PBE+D3(BJ) gives monoclinic zirconium chloride (P2/c, monoclinic) a mass density of 2.809 g/cc, a unit cell dimension a of 6.324 Å, a cell length b of 7.407 Å, a cell parameter along the c axis of 6.208 Å, a β (conventional cell) of 108.6 degrees and a mean nearest-neighbour (NN) distance of zirconium for a coordination number of 6 of 2.501 Å. Experimentally, it has a density of 2.8 g/cm³ (monoclinic) and a = 6.361, b = 7.407, c = 6.256 Å (X-ray diffraction, on the paper's own axes).
PBE+D3 gives a free-standing 2D crystal of rhombohedral BiSbSe₃ (R3m, rhombohedral) (3-layer) (remark: doubtful) an E_vac − E_VBM of 5.35 eV.